## CuRh2Al (Fm-3m)
OFR2 results
atomic volume: 13 Å3/atom

## Ta3W2Ti (P3m1)
GGA-PBEsol results
average DOS within approximately ±0.2 eV of the Fermi level: 1.088 states/eV per atom
Hill shear modulus: 80.23 GPa
isotropic Young's modulus in the Voigt–Reuss–Hill (VRH) scheme: 215.2 GPa
elastic stiffness coefficient c11: 326.2 GPa
elastic stiffness coefficient c12: 180.7 GPa
elastic stiffness coefficient c13: 170.8 GPa

## InCo₅ (No. 189)
GGA-PBEsol results
heat of formation: 0.2 eV/atom

## ordered Fe₅Si₀.₅Ge₀.₅ (No. 12)
N12 results
magnetic moment per atom: 1.6 Bohr magnetons per atom

## InHgAsSe (No. 160)
PET-OMAD-S (machine-learned potential) results
heat of formation: -0.2 eV/atom

## PtNb₄ (No. 69), on the lattice of Nb4Ni
r²SCAN results
average distance from each atom to its closest neighbor: 2.731 angstrom
mean distance between the platinum site and the 12 closest atoms: 2.829 angstrom

## AgTeF₆ (No. 225)
GGA-PBEsol results
average DOS within approximately ±0.2 eV of the Fermi level: 0.161 states/eV per atom
Hill shear modulus: 11.53 GPa
isotropic Young's modulus in the Voigt–Reuss–Hill (VRH) scheme: 31.94 GPa
elastic stiffness coefficient c11: 92.28 GPa
elastic stiffness coefficient c12: 23.17 GPa
elastic stiffness coefficient c44: 4.32 GPa

## InZnBa (No. 12)
HISS results
calculated band gap: 0.0 eV

## MoMn2Al (Fm-3m), -4.5% biaxial strain in the (001) plane, other dimensions held
GGA-PBEsol results
average DOS within approximately ±0.2 eV of the Fermi level: 0.834 states/eV per atom
mean Fermi speed: 2.547 10⁵ m/s
spin polarization near the Fermi level: -43.90 %
maximum spin magnetic moment on a single atom: 0.531 Bohr magnetons
strain energy per atom: 96.11 meV/atom
average in-plane stress (σxx + σyy)/2 (tensile > 0): -30.60 GPa

## Ta3Cr2 (R-3m)
r²SCAN results
atomic volume: 15 Å3/atom

## IrFe₄ (No. 87), +3% uniaxial strain along [110], other dimensions held
HSE results
average DOS within approximately ±0.2 eV of the Fermi level: 0.359 states/eV per atom
spin polarization near the Fermi level: -36.44 %
maximum spin magnetic moment on a single atom: 3.248 Bohr magnetons
strain energy per atom: 8.666 meV/atom
uniaxial stress (+ tensile, − compressive): 6.968 GPa

## ordered In₀.₂₅Ga₀.₇₅N (No. 38)
PBEsol on HSE06 bands + SOC results
direction-averaged μe at 300 K: 2361 cm²/Vs
mean electron mobility in the plane of strain at 300 K: 2381 cm²/Vs
out-of-plane electron mobility at 300 K under in-plane strain: 2320 cm²/Vs
direction-averaged hole drift mobility at 300 K: 130.6 cm²/Vs
mean μp within the strained plane at T = 300 K: 157.7 cm²/Vs
hole mobility perpendicular to the strained plane at 300 K: 76.45 cm²/Vs

## Hg₃BeS₂Se₂ (No. 42), +1% biaxial strain in the (001) plane
HSE results
longest center-to-vertex distance in the Be coordination polyhedron: 2.283 angstrom
strain perpendicular to the (001) plane: -1.301 %

## Ta₂TiGe₂Si₄ (No. 21)
GGA-PBEsol results
Debye temperature from elastic constants: 538.2 K

## Sn₂InLiO₆ (No. 146)
r²SCAN results
atomic volume: 12 Å3/atom

## Mo₂W (No. 65)
PET-OMAD-S (machine-learned potential) results
heat of formation: 0.0 eV/atom

## Sn₂CaTe₃ (No. 71)
GGA-PBEsol results
remark: doubtful
hole effective mass (harmonic mean over directions): 0.094 m_0

## W₂RuTiN₄ (No. 25), on the lattice of TiNbW2N4
optPBE-vdW results
average DOS within approximately ±0.2 eV of the Fermi level: 0.524 states/eV per atom

## KRb2InF4 (Pm)
r²SCAN results
heat of formation: -2.6 eV/atom

## In₂CuAgSe₂Te₂ (No. 5)
GGA-PBEsol results
atomic volume: 28 Å3/atom

## Ag₄RuTi₃ (No. 123)
MACE-MPA-0 (machine-learned potential) results
bulk modulus: 123 GPa

## ZrGe2O6 (P-31m)
r2SCAN+D3(BJ)-ATM results
atomic volume: 10 Å3/atom

## AlCa (No. 194)
BEEF-vdW results
remark: doubtful
average DOS within approximately ±0.2 eV of the Fermi level: 0.629 states/eV per atom

## CaCuO2 (P4/mmm), -1% uniaxial strain along [100]
MS-PBEl results
atomic volume: 12 Å3/atom

## α-PbO2-type germanium(IV) oxide (No. 60)
GGA-PBEsol results
frequency of the lowest Γ-point optical mode (negative values denote imaginary frequencies): 189.2 cm^-1
mean high-frequency relative permittivity: 4.589
directionally averaged long-wavelength refractive index: 2.142
experimental value: GeO2 (P42/mnm): electronic permittivity 4.4 (along c); GeO2 (phase not stated): refractive index 2.016 (at 589 nm, cation coordination 6, mean if anisotropic)

## Rb2CsKAg4S4 (C2/m)
HSE results
atomic volume: 28 Å3/atom

## layered hexagonal MoMgN₂, +2% uniaxial strain along [0001], other dimensions held
GGA-PBEsol results
frequency of the lowest Γ-point optical mode (negative values denote imaginary frequencies): 114.0 cm^-1
mean high-frequency relative permittivity: 11.41
directionally averaged long-wavelength refractive index: 3.378

## GeSeTe (No. 11)
LDA results
calculated band gap: 0.0 eV

## Ta2NbVN4 (Pmm2)
GGA-PBEsol results
frequency of the lowest Γ-point optical mode (negative values denote imaginary frequencies): 188.4 cm^-1

## CuLa₃N₃ (No. 123)
BEEF-vdW results
average DOS within approximately ±0.2 eV of the Fermi level: 0.251 states/eV per atom

## CaAlNbIr2 (I-4m2)
r²SCAN results
atomic volume: 19 Å3/atom

## AgCuZrMg (No. 216), on the lattice of MgZrAuAg
r2SCAN+SOC results
average DOS within approximately ±0.2 eV of the Fermi level: 0.494 states/eV per atom
mean Fermi speed: 4.822 10⁵ m/s